Calculated properties

Within optB86b-vdW, NiRhTa<sub>4</sub> (space group I422) is found to have a volume of 16.2 Å3/atom.
Sc2Ge2O7 (space group C2/c) was studied in HSE06, where its calculated band gap equals 6.28 eV.
Within r²SCAN, Hf2Nb2WC5 (space group R3m) (at 6 GPa) is found to have a density of states N(E) averaged over approximately E<sub>F</sub> ± 0.4 eV of 0.272 states/eV per atom.
Ag<sub>4</sub>NiSc<sub>5</sub> (space group P4/mmm) was studied in r²SCAN, where its bulk modulus B equals 93 GPa.
Within PBEsol, MnGaLi<sub>2</sub>Se<sub>4</sub> (space group P2/m) is found to have a magnetic moment per atom of 0.45 μB per atom.
Within PBEsol, Ge<sub>6</sub>Pb<sub>2</sub>O (space group P-3m1) is found to have a volume of 20.5 Å3/atom.
Within GW (G0W0@PBE), C12O12Ru4S4 (space group I-43m) (at 1.5 GPa) is found to have a calculated minimum direct band gap of 4.266 eV.
Sr<sub>2</sub>CN<sub>2</sub>H<sub>2</sub> (space group P-3m1) was studied in B1WC, where its volume equals 16.5 Å3/atom.
Within r²SCAN+rVV10, CdNi<sub>2</sub>AgSc<sub>4</sub> (space group R-3m) (cell parameters taken from Sc<sub>4</sub>AgNi<sub>2</sub>Zn) is found to have a density of states N(E) averaged over approximately E<sub>F</sub> ± 0.2 eV of 0.653 states/eV per atom.
Ir4AgCu (space group Amm2) was studied in HISS, where its calculated band gap equals 0.00 eV.
Within r²SCAN+SOC, W<sub>3</sub>Si<sub>2</sub> (space group P4/mbm) ((001)-plane biaxial strain: +2%, cell clamped out of plane) is found to have a calculated band gap of 0.00 eV.
PbVO3 (space group P21/m) (spins alternating (010) planes) was studied in HSE06, where its calculated band gap equals 3.04 eV.
Cd3ZnS2Te2 (space group P3m1) was studied in PBEsol, where its volume equals 27.6 Å3/atom.
Within HSE06+D3, SbAs3Se6 (space group P21/m) (+1.6% uniaxial strain along [100]) is found to have a maximum distance from Sb to its first-shell neighbors of 2.654 Å and a mean transverse strain ε<sub>trans</sub> of -0.554 %.
Within HSE06+D3(BJ), C12H8AgN5O3 (space group C2) (at 4 GPa) is found to have a volume of 9.2 Å3/atom. In experiments on C12H8AgN5O3 (C2) at ambient pressure, the volume is 11.46 Å³/atom (293 K, diffraction).
ST12 germanium ((100)-plane biaxial strain: +3%, cell clamped out of plane) was studied in LDA, where its median ħω of optical transitions equals 1.860 eV, its E<sub>strain</sub> equals 16.15 meV atom⁻¹ and its average in-plane stress (tensile positive) equals 4.021 GPa.
Within HSE06, MnAgIn2Te4 (space group I-42m) (-3% biaxial strain in the (001) plane) is found to have a density of states N(E) averaged over approximately E<sub>F</sub> ± 0.2 eV of 0.300 states/eV per atom, a spin polarization P close to the Fermi level of -68.73 % and a maximum local spin moment of 4.359 μ_B.
Sn<sub>2</sub>Ni<sub>3</sub>Cu<sub>3</sub> (space group Pm) ((010) plane strained biaxially by +1.2%) was studied in r²SCAN, where its calculated band gap equals 0.00 eV.
TaMo<sub>2</sub>TiSi<sub>4</sub> (space group Pmm2) was studied in HSE06 (remark: doubtful), where its density of states N(E) averaged over approximately E<sub>F</sub> ± 0.2 eV equals 0.265 states/eV per atom.
Within TM, Ta<sub>2</sub>Sn<sub>2</sub>Se<sub>7</sub>Te (space group Pm) is found to have a density of states N(E) averaged over approximately E<sub>F</sub> ± 0.4 eV of 0.396 states/eV per atom.
Within r²SCAN, In<sub>2</sub>PSb (space group P-4m2) is found to have a unit cell dimension a of 5.477 Å, a lattice parameter c of 3.243 Å, a crystallographic density D<sub>x</sub> of 6.527 g/cm3, a mean nearest-neighbor separation of 2.825 Å, a minimum distance from In to its nearest neighbors of 2.769 Å and a maximum distance from In to its first-shell neighbors of 3.411 Å.
Within vdW-DF-C09, C<sub>4</sub>H<sub>6</sub>Cl<sub>10</sub>Ge<sub>4</sub> (space group P-1) is found to have a calculated minimum direct band gap of 4.136 eV.
MgPb3Se2Te2 (space group R3m) was studied in PET-OMat-S (machine-learned potential), where its E<sub>f</sub> equals -0.60 eV/atom.
Within mBEEF, MnFe3Te4 (space group P-42m) (remark: doubtful: it includes the strain energy of another functional's geometry) is found to have an E<sub>f</sub> of -0.09 eV/atom.
Within PBEsol, TiZrN<sub>2</sub> (space group P3m1) is found to have a volume of 10.6 Å3/atom.
Within r²SCAN, Hg<sub>2</sub>Mn<sub>2</sub>MgTe<sub>5</sub> (space group Cm) (FM spin arrangement) is found to have a calculated band gap of 0.69 eV.
Cd<sub>2</sub>K<sub>3</sub>F<sub>7</sub> (space group I4/mmm) (cell parameters taken from K<sub>3</sub>Zn<sub>2</sub>F<sub>7</sub>) was studied in PBEsol (remark: doubtful: two programs disagree under PBEsol), where its calculated band gap equals 3.28 eV.
Sc5C3N (space group P63mc) was studied in r²SCAN (remark: doubtful: the gap is so narrow that the bands may be inverted), where its electron effective mass m* equals 0.97 m₀.
Ti<sub>3</sub>Si<sub>4</sub>Ge<sub>2</sub> (space group C2) was studied in SCAN+rVV10 (remark: doubtful: it includes the strain energy of another functional's geometry), where its E<sub>f</sub> equals -0.50 eV/atom.
IrHf<sub>5</sub> (space group C2/m) was studied in r²SCAN+D3(BJ)-ATM+SOC, where its E<sub>f</sub> equals -0.32 eV/atom.
Within LDA, CdFeRh4Al2 (space group P4/mmm) is found to have a magnetic moment per atom of 0.54 μB per atom.
LaIrSbO6 (space group P312) was studied in PBEsol, where its volume equals 13.9 Å3/atom.